According to hybrid DFT (HSE06), CsVP2 (space group Fd-3m) (remark: without LO-TO splitting) has a top optical phonon of 531 cm-1.

According to DFT (PBEsol), Mo2Ti (space group P4/nmm) (remark: without LO-TO splitting) has a top optical phonon of 281 cm-1.

According to DFT (PBEsol), CuAl2-type CuIn2 (space group I4/mcm) (remark: without LO-TO splitting) has a top optical phonon of 182 cm-1.

At the DFT (PBEsol) level, KCoTe2 (space group R3m) (on the lattice of KCoSe2) (remark: without LO-TO splitting) shows a top optical phonon of 295 cm-1.

At the PET-MAD-S 1.6 (machine-learned potential) level, In2Se (space group R-3m) (cell parameters taken from In2S) (remark: without LO-TO splitting) shows a top optical phonon of 150 cm-1.

At the DFT (r2SCAN) level, NiIrZrSi2 (space group I-4m2) (cell parameters taken from ZrCoNiSi2) (remark: without LO-TO splitting) shows a top optical phonon of 626 cm-1.

According to DFT (PBEsol), Ga5InSb6 (space group P3m1) (-1% (10-10) biaxial strain) (remark: without LO-TO splitting) has a top optical phonon of 219 cm-1.

According to DFT (PBEsol), Al2InGa2As5 (space group Cm) (+1.2% biaxial strain in the (010) plane) (remark: without LO-TO splitting) has a top optical phonon of 348 cm-1.

According to DFT (r2SCAN), Al4Ga2N5P (space group P3m1) (+1.5% (11-20) biaxial strain) (remark: without LO-TO splitting) has a top optical phonon of 789 cm-1.

According to DFT (r2SCAN), zinc blende MgSe (-1.2% (001) biaxial strain) (remark: without LO-TO splitting) has a top optical phonon of 281 cm-1.

At the DFT (PBEsol) level, BiY2O2 (space group I4/mmm) (+1.2% (100) biaxial strain) (remark: without LO-TO splitting) shows a top optical phonon of 534 cm-1.

According to GAM, LiCsI2 (space group P4/nmm) (remark: without LO-TO splitting) has a top optical phonon of 322 cm-1.

According to DFT (PBEsol), LiScBaSSe2 (space group Cmcm) (+2% (100) biaxial strain) (remark: without LO-TO splitting) has a top optical phonon of 442 cm-1.

According to rVV10, H2Mg2O3 (space group P-3m1) (remark: without LO-TO splitting) has a top optical phonon of 3711 cm-1.

At the PET-OMAD-S (machine-learned potential) level, V2TaMoGe2 (space group P4mm) (remark: without LO-TO splitting) shows a top optical phonon of 323 cm-1.

At the rVV10 level, HgB2C8N8 (space group P-3m1) (-1.5% (0001) biaxial strain) (remark: without LO-TO splitting) shows a top optical phonon of 2269 cm-1.

At the DFT (r2SCAN) level, TiNb5 (space group Cmmm) (at 2.5 GPa) (remark: without LO-TO splitting) shows a top optical phonon of 225 cm-1.

At the rVV10 level, HfSTe (space group P-3m1) (remark: without LO-TO splitting) shows a top optical phonon of 291 cm-1.

According to DFT (PBEsol), Ni5SiAs (space group P4/mmm) (uniaxial strain ε = -1% along [001]) (remark: without LO-TO splitting) has a top optical phonon of 330 cm-1.

According to DFT (PBEsol), In4CuAu (space group P4/mmm) (-0.5% (110) biaxial strain) (remark: without LO-TO splitting) has a top optical phonon of 168 cm-1.

According to DFT (r2SCAN), LiEuSF (space group P4/nmm) (remark: without LO-TO splitting) has a top optical phonon of 465 cm-1.

At the r2SCAN+D3(BJ) level, GeIBr2 (space group C2/m) (6 GPa) (remark: without LO-TO splitting) shows a top optical phonon of 339 cm-1.

According to DFT (PBEsol), In2PBi (space group R3m) (cell parameters taken from In2PSb) (remark: without LO-TO splitting) has a top optical phonon of 316 cm-1.

According to DFT (LDA), NbC (space group P-6m2) (remark: without LO-TO splitting) has a top optical phonon of 521 cm-1. Experimentally, NbC (Fm-3m) has a zone-centre TO phonon of 17 THz, or 567 cm⁻¹ (zone-centre optical mode, TO and LO not distinguished).

According to DFT (r2SCAN), Ca2Zn2O2SeTe (space group P3m1) (remark: without LO-TO splitting) has a top optical phonon of 596 cm-1.

At the HISS level, NiZnTa (space group P6_3/mmc) (remark: without LO-TO splitting) shows a top optical phonon of 242 cm-1.

At the PET-OMat-S+D3(BJ) (machine-learned potential) level, SnSr2I6 (space group C2/m) (-1.5% (001) biaxial strain) (remark: without LO-TO splitting) shows a top optical phonon of 147 cm-1.

According to DFT (PBEsol), HfScAu8Zn2 (space group P-1) (at 3 GPa) (remark: without LO-TO splitting) has a top optical phonon of 245 cm-1.

According to DFT (PBEsol), SnCu2Mg3 (space group P4/mmm) (remark: without LO-TO splitting) has a top optical phonon of 270 cm-1.

According to DFT (PBEsol), Hf2SrRa2O7 (space group I4/mmm) (cell parameters taken from Ba2SrHf2O7) (remark: without LO-TO splitting) has a top optical phonon of 786 cm-1.

At the GAM level, VLi3O4 (space group I-42m) (remark: without LO-TO splitting) shows a top optical phonon of 788 cm-1. As measured, VLi3O4 (Pmn21) has a highest zone-centre phonon of 884 cm⁻¹ (powder, infrared absorption).

At the DFT (PBEsol) level, Pb4MgTeSe4 (space group I4/m) (on the lattice of Pb4CdTeSe4) (remark: without LO-TO splitting) shows a top optical phonon of 160 cm-1.